| Compound | Space group | Case | Method | Remark | Result | measured |
|---|---|---|---|---|---|---|
| chromium dioxide (CrO$_2$) | R3m | - | rVV10 | - | average volume per atom 10 Å3/atom | CrO2 (P42/mnm): volume = 9.50 Å³/atom (diffraction) |
| Al$_4$PtRh$_3$ | Pmmm | - | BEEF-vdW | - | average volume per atom 14 Å3/atom | - |
| ZnMg$_4$S$_2$TeSe$_2$ | Cm | - | r2SCAN | - | E$_{form}$ -1.3 eV per atom | - |
| In$_2$ScYN$_4$ | P$\bar{4}$2m | - | r2SCAN | - | average volume per atom 16 Å3/atom | - |
| HgCaF$_4$ | P4/mmm | - | mBEEF | - | formation energy referenced to the Fm$\bar{3}$m phases of CaF$_2$ and HgF$_2$ -0.203 meV per atom | - |
| B8 magnesium oxide | - | - | PBEsol | without LO-TO splitting | highest phonon wavenumber at q = 0 (without LO–TO splitting) 611 cm^-1 | MgO (rocksalt, Fm-3m): highest zone-centre phonon = 396 cm⁻¹ (single crystal, 300 K, infrared spectroscopic ellipsometry) |
| Rb2NbF4 | I4/mmm | - | LDA | - | DOS within ~0.2 eV of E$_F$ 0.665 states/eV per atom | - |
| AgLaTe | P4/nmm | +1.5% axial strain in the [100] direction | HISS | - | calculated band gap 0.0 eV | - |
| Pd$_5$Ta | C2/m | - | r2SCAN | - | average volume per atom 15 Å3/atom | - |
| YSH | P$\bar{6}$m2 | - | r2SCAN | - | average volume per atom 15 Å3/atom | - |
| Ga$_2$Y$_4$N | I4/mmm | - | PET-MAD-S 1.6 (machine-learned potential) | - | average volume per atom 23 Å3/atom | - |
| Ca$_2$BaO$_3$ | Immm | - | DD-r2SCANH | - | calculated band gap 5.3 eV | - |